Lu8Y7TiO18(O2)7 (P1) was studied in r2SCAN, where its K_0 equals 166 GPa. Within r2SCAN, Mg2SnSiP4 (I-4) is found to have a K_0 of 70 GPa. Within r2SCAN, rhombohedral BaMg12Au6 intermetallic (R-3m) is found to have a K_0 of 46 GPa. cubic Mg3InN (magnesium indium nitride) (Pm-3m) was studied in r2SCAN+rVV10, where its K_0 equals 78 GPa. Within r2SCAN, tetragonal Y3Mg2Os intermetallic (P4/mmm) is found to have a K_0 of 55 GPa. SrAg9Ga2 (I41/amd) was studied in r2SCAN, where its K_0 equals 80 GPa. Within r2SCAN, tetragonal Sr5SeS4 (I4/mmm) is found to have a K_0 of 51 GPa. YPd6Ga4 (P-6m2) was studied in r2SCAN, where its K_0 equals 147 GPa. Co2MnGe (Fm-3m) was studied in r2SCAN, where its K_0 equals 213 GPa. rhombohedral Zn8Ga15WO32 (zinc gallium tungsten oxide) (R-3m) was studied in PBEsol, where its K_0 equals 178 GPa. cubic Ti7TaC8 (titanium tantalum carbide) (Fm-3m) was studied in r2SCAN, where its K_0 equals 273 GPa. Ca2Zn3Ge (Pmc21) was studied in r2SCAN+rVV10, where its K_0 equals 58 GPa. Within r2SCAN, monoclinic ZnH2C4O4 (C2/c) is found to have a K_0 of 16 GPa. Within r2SCAN, trigonal Li2PbSiO4 (P3_121) is found to have a K_0 of 85 GPa. Within r2SCAN, orthorhombic CuHg2Te3 (copper mercury telluride) (Imm2) is found to have a K_0 of 46 GPa. hexagonal Tc3Co intermetallic (P6_3/mmc) was studied in r2SCAN, where its K_0 equals 298 GPa. Ag6ZnSn (Amm2) was studied in r2SCAN, where its K_0 equals 94 GPa. monoclinic Ba3Ag2S4 (barium silver sulfide) (C2/m) was studied in r2SCAN, where its K_0 equals 48 GPa. orthorhombic ScNiRh intermetallic (Imma) was studied in r2SCAN, where its K_0 equals 173 GPa. orthorhombic AgCd2AlO4 (silver cadmium aluminum oxide) (Pmn2_1) was studied in r2SCAN, where its K_0 equals 109 GPa. When As4S4 (P21/c) is measured, the bulk modulus is 8.1 GPa (energy-dispersive X-ray diffraction). realgar (As4S4) (P21/c) was studied in r2SCAN+rVV10, where its K_0 equals 13 GPa. orthorhombic Sr3Ag2In9 intermetallic (Immm) was studied in r2SCAN, where its K_0 equals 46 GPa. Within r2SCAN, tetragonal BaAg2Hg2O4 (barium silver mercury oxide) (P4/nbm) is found to have a K_0 of 58 GPa. monoclinic Sr2CoCrO6 (strontium cobalt chromium oxide) (Cm) was studied in r2SCAN+U, where its K_0 equals 148 GPa. monoclinic Sc2O2(TeO3) (P2_1/c) was studied in r2SCAN, where its K_0 equals 88 GPa. monoclinic Th(SeO3)(SeO4) (P2_1/c) was studied in r2SCAN, where its K_0 equals 69 GPa. Within r2SCAN, orthorhombic YMg5Pd6 intermetallic (Cmmm) is found to have a K_0 of 99 GPa. rhombohedral MoPd4 intermetallic (R-3m) was studied in r2SCAN+rVV10, where its K_0 equals 213 GPa. tetragonal Mn3Ni9Ga4 intermetallic (P4/mmm) was studied in r2SCAN, where its K_0 equals 175 GPa. Within r2SCAN, rhombohedral Mn3Pd5Sn2 intermetallic (R-3m) is found to have a K_0 of 139 GPa. Within r2SCAN, tetragonal Ca5Ag3 intermetallic (I4/mcm) is found to have a K_0 of 32 GPa. Within r2SCAN+rVV10, monoclinic CuHg2InSe4 (copper mercury indium selenide) (Cm) is found to have a K_0 of 54 GPa.